## monoclinic AlNbO4 [C2/m]
MACE-MPA-0 (machine-learned potential) results
volume per atom: 12.3 Å^3/atom

## ZrO2 [Pca21]
MACE-MPA-0+D3(BJ) (machine-learned potential) results
volume per atom: 11.6 Å^3/atom
lab value: volume 11.28 Å³/atom (diffraction)